Formula	Symmetry	System	Functional	Remark	Result	lab value
ordered Hf0.5Zr0.5O2	No. 166	-	DFT-PBE	-	lattice parameter a 3.605 angstrom; c lattice constant 17.66 angstrom; mass density 8.361 g/cm³; nearest-neighbor distance averaged over all atoms 2.206 angstrom	-
ordered Ta0.75Nb0.25SSe	No. 156	-	DFT-r2SCAN	doubtful	DOS within ~0.4 eV of EF 0.626 states/eV per atom	-
MnNi	No. 221	lattice fixed to that of BeNi	DFT-PBEsol	-	nearest-neighbor distance averaged over all atoms 2.237 angstrom; average of the 8 shortest interatomic distances from the Mn site 2.237 angstrom	-
AlLu2O6Sc	No. 148	R-3 configuration, 73% heteroatomic pairs	MACE-MPA-0 (machine-learned potential)	-	average volume per atom 12 Å^3/atom	-
yttrium niobate (YNbO4)	No. 115	P = 15 GPa	vdW-DF	-	directional harmonic mean hole mass ⟨1/mh*⟩⁻¹ 1.299 m_e	-
AgAuI2O8	No. 160	-	PBE+D3	-	calculated band gap 0.0 eV	-
Ag2Ni3PdSn2	No. 6	-	DFT-PBEsol	-	DOS within ~0.2 eV of EF 0.601 states/eV per atom	-
KRbS3	No. 36	-	HSE06@PBE	-	calculated band gap 2.4 eV	-
cubic zirconium dioxide	-	P = 6 GPa	SevenNet-0 (machine-learned potential)	without LO-TO splitting	highest Γ-point phonon frequency 568 1/cm	ZrO2 (monoclinic, P21/c) at ambient pressure: highest zone-centre phonon 753 cm⁻¹ (powder, Raman spectroscopy)
ordered Ga0.125Al0.875As	No. 12	-0.75% uniaxial deformation along [100]	DFT-PBEsol	-	average volume per atom 18 Å^3/atom	-
wurtzite ZnS	P63mc	+1.6% uniaxial strain along [11-20]	DFT (LDA)	-	average volume per atom 19 Å^3/atom	unstrained ZnS (P63mc): volume 19.81 Å³/atom (diffraction)
AsMnRu	No. 189	P = 6 GPa	DFT-r2SCAN	-	DOS within ~0.2 eV of EF 0.279 states/eV per atom; spin polarization P close to the Fermi level -56.53 %; maximum local spin moment 3.716 Bohr magnetons	-
AlRuTi2	No. 123	-	DFT-PBEsol	doubtful: it includes the strain energy of another functional's geometry	formation energy from the elements -0.5 eV atom⁻¹	-
AlAs3Ga2	No. 44	-	GFN1-xTB (tight binding)	-	wavenumber of the lowest-lying optical phonon at the Brillouin zone centre (negative if imaginary) 60.85 1/cm	-
Ge2PbV	No. 160	-	DFT-PBE	not the ground state	mass density 7.625 g/cm³; nearest-neighbor distance averaged over all atoms 2.680 angstrom; lattice parameter a 3.711 angstrom; c lattice constant 22.09 angstrom; average of the 4 shortest interatomic distances from the V site 2.636 angstrom	-
body-centered cubic sodium	-	-	DFT-PBE	-	elastic constant C44 6.17 GPa; Poisson's ratio from the Hill-averaged bulk and shear moduli 0.347	C44 4.19 GPa (single crystal, 299 K, adiabatic), Poisson's ratio 0.34 (bcc, 298 K, annealed)
Pb3STe2	No. 65	-	r2SCAN+rVV10	doubtful: it includes the strain energy of another functional's geometry	ΔE relative to the I4/mmm configuration 13.37 meV/atom	-
O6Pb2ScTa	No. 38	(010) plane strained biaxially by +2.4%	SevenNet-l3i5 (machine-learned potential)	-	wavenumber of the lowest-lying optical phonon at the Brillouin zone centre (negative if imaginary) 44.37 1/cm	-
AlMoCo6	P4/mmm	-	PET-OMat-S (machine-learned potential)	without LO-TO splitting	highest Γ-point phonon frequency 337 1/cm	-
ordered Sn0.125Ge0.875	No. 156	(0001) plane strained biaxially by +3%	SevenNet-0 (machine-learned potential)	-	strain energy per atom 7.316 meV/atom; mean in-plane stress (negative in compression) 1.585 GPa	-
K5NaSe3	P-62m	at 1.5 GPa	WC	-	average volume per atom 32 Å^3/atom	-
GaAlNSb	Pmm2	-	DFT-PBE	-	DOS within ~0.2 eV of EF 0.302 states/eV per atom; average Fermi velocity 7.266 10⁵ m/s	-
AlO7ScSi2	No. 5	-	DFT-PBE	-	mass density 3.373 g/cm³; nearest-neighbor distance averaged over all atoms 1.706 angstrom; lattice parameter a 6.345 angstrom; b lattice parameter 8.227 angstrom; c lattice constant 4.634 angstrom; β (conventional cell) 102.2 °	-
C4Si3Ta	No. 156	+1.6% uniaxial deformation along [0001]	PBE+SOC	-	DOS within ~0.2 eV of EF 0.357 states/eV per atom	-
BiLi2NbO6	No. 146	-	SevenNet-0 (machine-learned potential)	without LO-TO splitting	highest Γ-point phonon frequency 708 1/cm	-
Sr5Si3	I4/mcm	+1.5% biaxial strain in the (001) plane	DFT-r2SCAN	doubtful	DOS within ~0.4 eV of EF 0.386 states/eV per atom	-
InSb3Se2Te4	-	sheet	DFT-HSE06	doubtful	conduction band minimum below the vacuum level 4.3 eV	-
MoTe4Ti	No. 187	-1% uniaxial deformation along [1-100]	rev-vdW-DF2	-	DOS within ~0.2 eV of EF 0.347 states/eV per atom; strain energy per atom 0.661 meV/atom; σ_uniaxial (tensile > 0) -0.695 GPa	-
As2In6P3Sb	No. 115	shear strain of +3% between the [100] and [001] directions	SevenNet-l3i5 (machine-learned potential)	-	strain energy per atom 2.364 meV/atom; shear stress 0.868 GPa	-
B2FeNi	No. 38	-	DFT-PBEsol	-	DOS within ~0.2 eV of EF 0.420 states/eV per atom; average Fermi velocity 3.244 10⁵ m/s; spin polarization P close to the Fermi level 6.23 %; maximum local spin moment 1.148 Bohr magnetons	-
SnGeSb2Te5	P1	P1 order with 56% unlike pairs	DFT-PBE	-	calculated band gap 0.0 eV	-
rhombohedral germanium monotelluride	-	-	DFT-PBE	-	average volume per atom 28 Å^3/atom	GeTe (Fm-3m): volume 27.16 Å³/atom (diffraction)